crystal & space group & case & experiment & functional & remark & result \\
\hline
La$_2$Pd$_4$GaAl$_3$ & P-4m2 & uniaxially strained by -1.2% along [001] & - & HSE & - & electronic DOS in a window of about ±0.2 eV centered on the Fermi energy 0.456 states/eV per atom; ΔE vs. the undeformed cell 0.582 meV per atom; uniaxial stress (+ tensile, − compressive) -1.005 GPa \\
K$_2$CaBr$_4$ & I4/mmm & - & - & HSE & - & formation energy from the elements -2.04 eV per atom \\
carbon dioxide & Pbcn & under 4 GPa pressure & CO2 (Pa-3) at ambient pressure: volume = 14.82 Å³/atom (150 K, diffraction) & LDA & - & V/N 10.7 Å³/atom \\
Y$_2$WMoGe$_2$C & Cm & uniaxially strained by -1.5% along [001] & - & PET-OMAD-S (machine-learned potential) & - & V/N 17.6 Å³/atom \\
TiMoSiC3 & P3m1 & - & - & PET-OMat-S (machine-learned potential) & - & Voigt–Reuss–Hill shear modulus 60.40 GPa; VRH Young's modulus 163.5 GPa; elastic stiffness constant C$_{11}$ 280.5 GPa; elastic stiffness constant C$_{12}$ 120.7 GPa; elastic stiffness constant C$_{13}$ 139.5 GPa; elastic stiffness constant C$_{33}$ 322.4 GPa \\
Ba$_2$Zn$_2$GeSn & P-6m2 & uniaxially strained by +3% along [0001] & - & GGA-PBEsol & - & V/N 29.3 Å³/atom \\
MgGeAs2 & I-42d & - & - & optB86b-vdW & doubtful: it includes the strain energy of another functional's geometry & formation energy from the elements -0.25 eV per atom \\
SnGeSi8 & Imm2 & - & - & r²SCAN & - & a-axis lattice constant 3.936 Å; length of lattice vector b 3.936 Å; c-axis lattice parameter 27.91 Å; theoretical density 3.195 g/cm^3; mean nearest-neighbour (NN) spacing 2.392 Å \\
Sc$_4$Ni$_6$SiGe & P-3m1 & uniaxially strained by +0.8% along [11-20] & - & r²SCAN & - & electronic DOS in a window of about ±0.4 eV centered on the Fermi energy 0.568 states/eV per atom; ΔE vs. the undeformed cell 0.654 meV per atom; uniaxial stress (+ tensile, − compressive) 1.860 GPa \\
Ba$_2$SrRuO$_6$ & R-3 & - & - & sX-LDA & - & max. atomic spin moment m$_s$ 1.792 μB \\
Sc$_6$Ru$_3$Pt$_2$ & Immm & - & - & HSE & - & V/N 17.9 Å³/atom \\
CrRh$_2$ & I4/mmm & - & - & r²SCAN & - & formation energy from the elements 0.01 eV per atom \\